Computed values

Na<sub>2</sub>Nb<sub>2</sub>Se<sub>3</sub>S [P3m1], point defect V<sub>Na</sub><sup>0</sup> (next to 3 S and 3 Se), 32-atom host supercell by r²SCAN → calculated widest gap near the Fermi level 0.629 eV, calculated gap between filled and empty levels 0.000 eV
SrMgSe<sub>2</sub> [R-3m], point defect La<sub>Sr</sub>, 1 in every 7 substituted by HSE06 → calculated widest gap near the Fermi level 2.829 eV, calculated gap between filled and empty levels 0.000 eV
InGaS<sub>3</sub> [P6<sub>1</sub>], point defect V<sub>S</sub><sup>0</sup> (site 2 of 3), 30-atom host supercell by RS-DDH → calculated widest gap near the Fermi level 2.937 eV, calculated gap between filled and empty levels 2.937 eV; vs expt.: undoped InGaS3 (P61): band gap 2.73 eV (imaging spectroscopic ellipsometry)
zinc-blende BeS by RS-DDH → calculated widest gap near the Fermi level 4.401 eV, calculated gap between filled and empty levels 4.401 eV; vs expt.: band gap 5.5 eV
CsAlTe<sub>2</sub> [C2], point defect I<sub>Te</sub> (4-fold site), 1 in every 16 substituted by PBEsol+D3 → calculated widest gap near the Fermi level 1.123 eV, calculated gap between filled and empty levels 0.606 eV
wolframite-type NiMoO<sub>4</sub> [P2/c], point defect Be<sub>Ni</sub>, 1 in every 4 substituted by M06-SX (remark: not the ground state) → calculated widest gap near the Fermi level 3.885 eV, calculated gap between filled and empty levels 3.885 eV, net spin moment of the cell 6 μB, largest spin moment on one atom 1.763 μB; vs expt.: undoped NiMoO4 (P2/c): band gap 1.7 eV (polycrystal, 295 K, optical reflectance edge)
SiO2 [Cmc21] by PBEsol → calculated widest gap near the Fermi level 5.535 eV, calculated gap between filled and empty levels 5.535 eV; vs expt.: SiO2 (amorphous, fused silica): band gap 9.0 eV (298 K)
Ba2SrHf2O7 [I4/mmm] by r²SCAN → calculated widest gap near the Fermi level 4.163 eV, calculated gap between filled and empty levels 4.163 eV
wurtzite CdSe, point defect Nb<sub>Cd</sub>, with 5.56% niobium by DSH (remark: doubtful) → calculated widest gap near the Fermi level 0.967 eV; vs expt.: undoped CdSe (hexagonal, P63mc): band gap 1.75 eV
Sr4N2HBr [R-3m], neutral Sr vacancy (3-fold site), 32-atom cell by HSE06 → calculated widest gap near the Fermi level 1.289 eV, calculated gap between filled and empty levels 0.212 eV, net spin moment of the cell 2 μB, largest spin moment on one atom 0.632 μB
PdGeSe<sub>3</sub> [C2/m], point defect Sb<sub>Se</sub> (site 1 of 3), 1 in every 18 substituted by RS-DDH → calculated widest gap near the Fermi level 0.843 eV, calculated gap between filled and empty levels 0.843 eV, net spin moment of the cell 1 μB, largest spin moment on one atom 0.331 μB
WMo<sub>3</sub>S<sub>6</sub>Te<sub>2</sub> [Pm], point defect Te<sub>i</sub><sup>0</sup>, 24-atom host supercell by HSE06 (remark: doubtful: the cells may differ in a second way, such as a distortion that only some of them made, so their differences needn't come from the stated change) → calculated widest gap near the Fermi level 0.741 eV, calculated gap between filled and empty levels 0.741 eV
Pb2AuI7 [P-1] by LAK (remark: doubtful) → calculated widest gap near the Fermi level 1.295 eV
TiIn7As5Sb3 [Cm], close pair by HSE06 → calculated widest gap near the Fermi level 0.236 eV, calculated gap between filled and empty levels 0.236 eV, net spin moment of the cell 2 μB, largest spin moment on one atom 0.945 μB
Ag<sub>2</sub>In<sub>2</sub>GeSe<sub>6</sub> [Cc], vanadium substituting for Ge, 1 in every 4 substituted by HISS → calculated widest gap near the Fermi level 1.917 eV, calculated gap between filled and empty levels 1.917 eV, net spin moment of the cell 1 μB, largest spin moment on one atom 1.141 μB; vs expt.: undoped Ag2In2GeSe6 (Cc): optical gap 1.59 eV (single crystal, 200 K)
Zn<sub>2</sub>SnSe<sub>4</sub> [I-4], point defect In<sub>Sn</sub>, 1 in every 5 substituted by HSE06 → calculated widest gap near the Fermi level 1.731 eV, calculated gap between filled and empty levels 0.000 eV
BaSrNCl [R3m], point defect La<sub>Sr</sub>, 1 in every 7 substituted by HSE06 → calculated widest gap near the Fermi level 2.327 eV, calculated gap between filled and empty levels 0.000 eV
ZnIn<sub>2</sub>SnAs<sub>4</sub> [I-42m] by GW (G0W0 from r²SCAN) → calculated widest gap near the Fermi level 0.330 eV, calculated gap between filled and empty levels 0.330 eV
Rb<sub>2</sub>CaCdF<sub>6</sub> [Fm-3m], point defect Hg<sub>Cd</sub>, 1 in every 4 substituted by rMS-RPBEl → calculated widest gap near the Fermi level 4.086 eV, calculated gap between filled and empty levels 4.086 eV
Cd2Hg2Zn3Te7 [Cm], neutral Cd-on-Hg antisite (site 2 of 2), 42-atom cell by r²SCAN → calculated widest gap near the Fermi level 0.659 eV, calculated gap between filled and empty levels 0.659 eV
Si<sub>3</sub>C [R3] by HSE06 → calculated widest gap near the Fermi level 1.202 eV, calculated gap between filled and empty levels 1.202 eV
KBa<sub>2</sub>O<sub>6</sub>I [R-3], point defect V<sub>O</sub><sup>0</sup>, 30-atom host supercell by SCAN0 → calculated widest gap near the Fermi level 4.439 eV, calculated gap between filled and empty levels 4.439 eV
Sn2As2Se5 [P-3m1] by r²SCAN → calculated widest gap near the Fermi level 0.264 eV, calculated gap between filled and empty levels 0.264 eV
skippenite (Bi2Se2Te) [R-3m], Zn substituting for Bi, 1 in 14 by rVV10 → calculated widest gap near the Fermi level 0.665 eV, calculated gap between filled and empty levels 0.000 eV; vs expt.: undoped Bi2Se2Te (alloy, R-3m): band gap 0.25 eV (ARPES at 10-80 K)
orthorhombic HgO, point defect Cd<sub>Hg</sub>, 1 in every 16 substituted by r²SCAN+rVV10+SOC → calculated widest gap near the Fermi level 1.362 eV, calculated gap between filled and empty levels 1.362 eV; vs expt.: undoped HgO (montroydite, Pnma): band gap 1.9 eV
K<sub>2</sub>H<sub>4</sub>CdCr<sub>2</sub>O<sub>10</sub> [P-1], point defect Cs<sub>K</sub>, with 25% cesium by LDA → calculated widest gap near the Fermi level 2.781 eV, calculated gap between filled and empty levels 2.781 eV
TiMnO<sub>4</sub> [P2<sub>1</sub>/c], point defect V<sub>Mn</sub><sup>0</sup>, 36-atom host supercell by r²SCAN+rVV10 → calculated widest gap near the Fermi level 0.693 eV, calculated gap between filled and empty levels 0.000 eV
Tl<sub>2</sub>Sn<sub>2</sub>S<sub>3</sub> [C2/c], point defect In<sub>Sn</sub>, 1 in every 8 substituted by HSE06 → calculated widest gap near the Fermi level 0.821 eV, calculated gap between filled and empty levels 0.821 eV, net spin moment of the cell 1 μB, largest spin moment on one atom 0.267 μB
ScAs<sub>3</sub>S<sub>6</sub> [P2<sub>1</sub>/m] by LDA → calculated widest gap near the Fermi level 0.417 eV, calculated gap between filled and empty levels 0.417 eV
BaSr<sub>2</sub>Ti<sub>3</sub>O<sub>9</sub> [P-3m1], point defect V<sub>O</sub><sup>0</sup> (site 2 of 2), 30-atom host supercell by HSE03 (remark: doubtful: the moment doesn't fit the electron count, so bands are partly filled on this k-mesh) → calculated widest gap near the Fermi level 1.977 eV, calculated gap between filled and empty levels 0.000 eV, net spin moment of the cell 1.549 μB, largest spin moment on one atom 0.180 μB
Mg7ZnO8 [Pmmm] by PBEsol → calculated widest gap near the Fermi level 3.761 eV, calculated gap between filled and empty levels 3.761 eV
Ba<sub>2</sub>In<sub>2</sub>O<sub>5</sub> [Ima2], point defect Ti<sub>In</sub> (4-fold site), 1 in every 8 substituted by vdW-DF2 → calculated widest gap near the Fermi level 0.836 eV, calculated gap between filled and empty levels 0.000 eV; vs expt.: Ba2In2O5 (Ima2): optical gap 2.94 eV (at an unstated temperature, by diffuse reflectance spectroscopy, on a polycrystal)